First-principles data

Pb (Fm-3m); r²SCAN+rVV10; V/N: 30.5 Å³/atom [expt.: volume = 30.32 Å³/atom (diffraction)]
niobium vanadium nitride NbVN2 (P-6m2, no. 187); MACE-MPA-0 (machine-learned potential); V/N: 9.9 Å³/atom